Task: estimate the DFT-PBE result for TmCo4B4 (space group P42/nmc).
Answer: V/N 9.6 Å³/atom

Task: estimate the SevenNet-l3i5 (machine-learned potential) result for a sheet of Bi2Te3.
Answer: minimum optical phonon frequency ω_min at the Γ point (imaginary modes negative) 29.29 cm^-1

Task: estimate the DFT-PBEsol result for Ti3SiO8 (space group C2/m) (same cell size and shape as Ge3SiO8).
Answer: calculated smallest direct gap 1.551 eV

Q: What does AM05 give for Li3Cu2SbO6 (space group C2/m)?
A: The V/N is 9.9 Å³/atom.

Task: estimate the SevenNet-l3i5+D3(BJ) (machine-learned potential) result for BaSrHf2O6 (space group Pmm2) (under biaxial strain of +1% in the (100) plane) (remark: doubtful).
Answer: V/N 14.5 Å³/atom

Q: What does PET-OMat-S (machine-learned potential) give for InFeO3 (space group P63/mmc) (+5.4% shear, axes [0001] and [11-20])?
A: The E_strained − E_unstrained is 8.777 meV per atom and the shear stress τ is 4.268 GPa.

Q: What does MS2 give for tetragonal PbTiO3 (space group P4mm) (remark: doubtful)?
A: The conduction-band effective mass is 0.83 m₀.

Task: estimate the revPBE result for HfTa3N4 (space group R-3m).
Answer: D(E) averaged from about 0.2 eV below to about 0.2 eV above EF 0.358 states/eV per atom

Task: estimate the DFT (r2SCAN) result for KLaSn2O6 (space group P4/mmm) (+2.4% biaxial strain in the (001) plane).
Answer: V/N 13.9 Å³/atom

Q: What does HSE06@PBE give for Hf2Sn2SeS7 (space group P1) (+0.5% biaxial strain in the (001) plane) (remark: doubtful: the step to a band edge, which was taken from another method's bands, may not hold here)?
A: The calculated smallest direct gap is 0.644 eV.

Task: estimate the AM05 result for CoNi3Ge4 (space group R3).
Answer: calculated band-gap energy 0.00 eV

Q: What does DFT-PBE give for zinc-blende gallium nitride?
A: The average high-frequency dielectric constant is 6.189, the n∞ (orientational average) is 2.488 and the Δn (ne − no) is 0.000.
In experiments on it, the electronic permittivity is 5.35 (zinc blende, single crystal, 300 K) and the refractive index is 2.3 (zincblende, at 1550 nm).

Q: What does DFT-PBEsol give for a two-dimensional (2D) nanosheet of CuSnO2 (isotropic in-plane strain of -1.5%)?
A: The average nearest-neighbour interatomic distance is 1.980 angstrom, the thickness d from the bottommost to the topmost atom is 1.588 angstrom, the minimum distance from Cu to its nearest neighbors is 1.899 angstrom and the longest center-to-vertex distance in the Cu coordination polyhedron is 1.899 angstrom.

Q: What does DFT-PBEsol give for Y2ScInN4 (space group P2/m) (under biaxial strain of -2.4% in the (001) plane)?
A: The minimum optical phonon frequency ω_min at the Γ point (imaginary modes negative) is 107.5 cm^-1.

Q: What does DFT-PBE give for a two-dimensional (2D) nanosheet of CrCl3 (chromium(III) chloride)?
A: The calculated band-gap energy is 1.74 eV.

Task: estimate the DFT-PBEsol result for W3Mo2 (space group Fmmm) (-1.2% biaxial strain in the (100) plane).
Answer: lattice parameter a 3.174 angstrom, unit-cell parameter b 4.396 angstrom, c-axis lattice parameter 22.00 angstrom, mass density 16.09 g/cm³, average nearest-neighbour interatomic distance 2.710 angstrom and minimum distance from Mo to its nearest neighbors 2.709 angstrom

Task: estimate the SevenNet-l3i5 (machine-learned potential) result for γ-TaNO.
Answer: V/N 13.8 Å³/atom
Experiment gives it a volume of 13.51 Å³/atom (diffraction).

Task: estimate the PET-OMat-S (machine-learned potential) result for Ti2Ta2VN5 (space group I4mm).
Answer: enthalpy of formation -1.32 eV/atom

Q: What does SevenNet-l3i5 (machine-learned potential) give for TaNb3As2P2 (space group Pmm2) (remark: without LO-TO splitting)?
A: The highest Γ-point phonon frequency is 341 cm^-1.

Task: estimate the optB88-vdW result for Ru2CoSn (space group P42/mmc).
Answer: magnetization M 0.53 Bohr magnetons per atom

Task: estimate the PET-OMAD-S+D3(BJ) (machine-learned potential) result for YInAl2O6 (space group R32) (-3% biaxial strain in the (0001) plane, other dimensions held).
Answer: E_strained − E_unstrained 33.00 meV per atom and mean in-plane stress (negative in compression) -19.23 GPa

Task: estimate the GW (G0W0@PBE) result for wurtzite aluminum antimonide (+2.25% biaxial (0001) strain at constant perpendicular cell length).
Answer: calculated band-gap energy 1.39 eV
When unstrained AlSb (sphalerite, F-43m) is measured, the band gap is 1.58 eV (300 K, indirect).

Q: What does DFT-PBE give for VFeCoGe (space group F-43m) (-1.5% uniaxial strain along [111])?
A: The V/N is 11.9 Å³/atom.

Q: What does PBE+D3(BJ) give for InGaTe2 (space group Pm)?
A: The V/N is 32.4 Å³/atom.